With LDA, we obtain for a sheet of Re2SeTe3 in P-1 (2 layers) an ionization energy of 4.94 eV.
Calculations on Hf2PtS2Se4 in Cm with r2SCAN+D3(BJ) yield an average distance between Hf and its 6 nearest neighbours of 2.618 angstrom.
With HSE06, we obtain for HfMg2O4 in #227 a calculated largest spacing between adjacent energy levels near the Fermi level of 6.135 eV and a calculated HOMO-LUMO gap of 6.135 eV.
Calculations on neutral hydrogen in an interstitial position (H_{i}) in cryolite-type FeNa3F6 (40-atom simulation cell) with HISS yield a calculated HOMO-LUMO gap of 1.920 eV, a net magnetic moment of the simulation cell (spin only) of 19 μB and a maximum local spin moment of 4.321 μB.
Calculations on Pt3Rh (111) in #221 (film thickness 4.5 Å) with r²SCAN yield a workfunction of 5.61 eV.
Calculations on Cu5Ni (10-10) in #164 (film thickness 8.7 Å) with PBEsol yield an E_surf of 2.04 J/m2.
Calculations on Y2SiSe in R-3m with PET-OMat-S (machine-learned potential) yield a single-crystal elastic constant C44 of 56.44 GPa, a VRH Poisson's ratio of 0.244, a longitudinal sound speed in the polycrystalline material of 4.963 km/s, a transverse sound velocity v_t of the polycrystalline aggregate of 2.889 km/s and a Θ_D (elastic) of 327.3 K.
Calculations on Sc4Ru2GaSn in R-3m with HSE12s yield an electronic density of states near the Fermi level (within about 0.4 eV) of 0.401 states/eV per atom.
With rMS-RPBEl, we obtain for a neutral vacant hafnium site (VHf) in Ni4PtHf in #216 (24-atom simulation cell) (remark: doubtful) an electronic density of states near the Fermi level (within about 0.4 eV) of 1.272 states/eV per atom.
Calculations on SnAuCa4N2 (110) in #38 (film thickness 5.7 Å) with r²SCAN yield an E_surf of 0.83 J/m2.
Calculations on Co3TaTi2 in #74 with EAM (force field) yield a minimum optical phonon frequency ω_min at the Γ point (imaginary modes negative) of 89.46 1/cm.
With PBEsol, we obtain for neutral silver on the rhodium site (AgRh) in Zn3AgRh2 in #123 (relative to the pure elements, supercell of 24 atoms) a formation energy E_f of 0.63 eV.
Calculations on a neutral vacant indium site (VIn) (next to 10 In and 2 Mg) in In7Mg in #225 (magnesium-rich, 32 atoms/cell) with HSE06 (remark: doubtful: it includes the strain energy of another functional's geometry) yield a formation energy E_f of 0.15 eV.
With DD-RSH-CAM, we obtain for oxygen-site phosphorus (PO) (site 1 of 3) in θ-Al2O3 (1 of 36 replaced) a calculated HOMO-LUMO gap of 3.328 eV, a net magnetic moment of the simulation cell (spin only) of 1 μB and a maximum local spin moment of 0.400 μB.
Calculations on AlTl2MgCa in #22 with r²SCAN yield an electronic density of states near the Fermi level (within about 0.4 eV) of 0.267 states/eV per atom.
Calculations on the (101) surface of Sr3Mg2 in P4/mmm (12.3 Å film) with AM05 yield an E_surf of 0.72 J/m2.
Calculations on Ru substituting for Nb in AlB2-type NbB2 in P6/mmm (12.5% Ru) with r²SCAN yield a lattice parameter along the a axis of 3.076 angstrom, a lattice parameter c of 3.363 angstrom, a mean dopant-site bond length (CN = 12) of 2.473 angstrom and a volumetric strain based on volume per atom of -0.054 %.
Calculations on a neutral vacant tellurium site (VTe) (site 2 of 2) in Ga2MgSe2Te2 in #1 (35-atom simulation cell) with PBE0 yield a calculated largest spacing between adjacent energy levels near the Fermi level of 2.806 eV and a calculated HOMO-LUMO gap of 2.806 eV.
Calculations on Ga substituting for Sn in A15 Nb3Sn in Pm-3n (1 in 8) with PBEsol yield a substitutional energy of 0.12 eV.
Calculations on the neutral hafnium self-interstitial (Hf_{i}) in HfSeTe in #12 (36-atom simulation cell) with rVV10 yield an electronic density of states near the Fermi level (within about 0.4 eV) of 0.353 states/eV per atom.
With PET-OMat-S (machine-learned potential), we obtain for the (110) surface of AlN in P42/mnm (9.4 Å film) an E_surf of 2.29 J/m2.
With r2SCAN+SOC, we obtain for Zr substituting for Hf in AlB2-type HfB2 in P6/mmm (1 in 8) a substitutional energy of 0.02 eV.
Calculations on Mo2ZrSe4Te2 in #8 with r2SCAN+D3(BJ) yield a calculated bandgap energy of 0.00 eV.
With r²SCAN, we obtain for α-PbO2 in Pbcn a volume of 13.8 Å3/atom. When it is measured, the volume is 13.49 Å³/atom (diffraction).
Calculations on TaPtCu4 in F-43m with HSE06 (remark: doubtful: the average over energy may be far from the value at the Fermi level itself, and can even change the other way) yield an electronic density of states near the Fermi level (within about 0.4 eV) of 0.332 states/eV per atom.
Calculations on the (001) surface of Ru2CuAl3 in Pmma (12.6 Å film) with HSE12s (remark: doubtful: it includes the strain energy of another functional's geometry) yield an E_surf of 1.42 J/m2.
With r²SCAN, we obtain for a neutral Cs vacancy in CsTlO2 in R-3m (28-atom cell) a net magnetic moment of the simulation cell (spin only) of 1 μB and a maximum local spin moment of 0.094 μB.
Calculations on a neutral Mg vacancy in Mg2Pt5Sb in Pbam (32-atom cell, from the pure elements) with r2SCAN+SOC (remark: doubtful: it includes the strain energy of another functional's geometry) yield a formation energy E_f of 2.03 eV.
Calculations on Al7Co2Fe2 (010) in #12 (film thickness 7.4 Å) with HSE06 (remark: doubtful: the k-mesh, or the interpolation on it, may be too coarse) yield a workfunction of 4.03 eV.
With r²SCAN, we obtain for AlAgSe2 (10-10) in #166 (film thickness 6.4 Å) an ionization energy of 4.84 eV.
Calculations on NiCo2W (100) in #119 (film thickness 7.1 Å) with vdW-DF-cx yield an electronic density of states near the Fermi level (within about 0.2 eV) of 1.263 states/eV per atom, a degree of spin polarisation around E_F of -30.41 % and a maximum local spin moment of 1.607 μB.
With PBEsol, we obtain for a neutral Fr vacancy in FrAsH in C2/m (36-atom cell) a calculated largest spacing between adjacent energy levels near the Fermi level of 0.337 eV and a calculated HOMO-LUMO gap of 0.000 eV.